Formula	Symmetry	Case	Theory	Remark	Calculated VBM–CBM gap [eV]	experimental value
Sc3Ga5O12	Ia-3d	start: HSE06	G₀W₀@HSE06 with spin-orbit coupling	-	6.5	-
Cd3TeSe2	P3m1	-	r2SCAN+rVV10	-	0.6	-
Y6TeO12	R-3	-	HSE06	-	4.8	-
Bi4SeS2	R-3m	-	HSE06	-	0.0	-
La7Rh3	P63mc	-	PBEsol	-	0.0	band gap = 0 eV (D10_2, a metal, no gap)
HfZr2N4	Pnma	-	HSE06	-	2.0	-
Bi14MoO24	P1	-	HSE06	-	4.0	-
Sc2GeTe4	C2/m	-	r2SCAN+rVV10	-	0.5	-
HgInGa3As4S	R3m	-	HSE06	-	0.6	-
Ca2BiF	P21/c	-	HSE06	-	1.5	-
BaLu2O4	Pnma	-	HSE06	-	4.7	-
Y2O2(O2)	P-3m1	-	HSE06	-	4.8	-
CuNiMnO4	P4322	-	r2SCAN+U	-	0.5	-
Ca2(CN2)F2	P-3m1	-	HSE06	-	5.4	-
Cs2WO4	Pnma	-	DD-r2SCANH with spin-orbit coupling	-	8.6	-
NaAlSi2N4	I-4	-	HSE06	-	4.3	-
Na2BaGeO4	I-42m	-	HSE06	-	5.3	-
ThRu3B2	P6/mmm	-	r2SCAN	-	0.0	band gap = 0 eV (hP6 (CaCu5 type), a metal, no gap)
CdZn3Se4	P-43m	-	HSEsol	-	2.0	CdZn3Se4 (alloy, F-43m): band gap = 2.46 eV (film, 15 K, photoluminescence)
SnO	Pmn21	-	HSE06	-	2.1	SnO (P4/nmm): band gap = 0.7 eV
HfRhGe	Pnma	-	r2SCAN	-	0.0	-
Zr5Te6	P-3m1	-	PBEsol	-	0.0	-
Ag3AsS4	Pmn21	-	HSE06	-	1.7	-
LaTeCl	Pnma	-	HSE06	-	1.5	-
Zr2PbN	P63/mmc	-	r2SCAN	-	0.0	-
Ca3Pt3Al	Cmcm	-	r2SCAN	-	0.0	-
Bi2O2Se	I4/mmm	-	DD-r2SCANH with spin-orbit coupling	-	1.0	-
SrTi(PO4)2	C2/c	-	HSE06	-	4.6	SrTi(PO4)2 (phase not stated): optical gap = 3.6 eV (UV absorption edge, UV-Vis absorption)
Tm3Ru2Ge3	Cmcm	-	PBEsol	4f levels left out	0.0	-
Zn2HfO4	C2/m	-	HSE06	-	4.5	-
HfSiO4	I41/amd	-	r2SCANh	-	7.0	HfSiO4 (amorphous): band gap = 6.0 eV
Ga3AlP4	P-43m	-	DD-r2SCANH with spin-orbit coupling	-	2.4	-